DFT results

BLYP gives CdI2-type MgI2 (remark: it relaxed far from the starting structure) an enthalpy of formation of -1.1 eV per atom. Experimentally, MgI2 (P-3m1) has a formation enthalpy of -364.1 kJ/mol (quoted from a thermochemical compilation).

BLYP gives diopside (CaMgSi2O6) an optical dielectric constant of 2.92.

PBE0 gives MgNi3C (Pm-3m) an average volume per atom of 11 Å^3/atom.

vdW-DF3-opt2 predicts that cubic EuF2 has an enthalpy of formation of -3.9 eV per atom. When it is measured, the formation enthalpy is -1188 kJ/mol.

r2SCAN+rVV10 gives Al2W3O12 (Pbcn) an enthalpy of formation of -2.6 eV per atom.

r2SCAN+D3 gives Zn2Mo3O8 (P63mc) a lattice parameter along the a axis of 5.748 Å and a cell parameter along the c axis of 9.882 Å. When Zn2Mo3O8 (P63mc) is measured, a = 5.776 Å (synchrotron powder diffraction).

vdW-DF2 predicts that CdI2-type TiCl2 (remark: it relaxed far from the starting structure) has a spin magnetic moment of Ti of 1.42 Bohr magnetons.

r2SCAN-L gives Be (P63/mmc) (remark: the same as without the splitting, since it has no polar mode) a highest Γ-point phonon frequency including LO-TO splitting of 709 1/cm.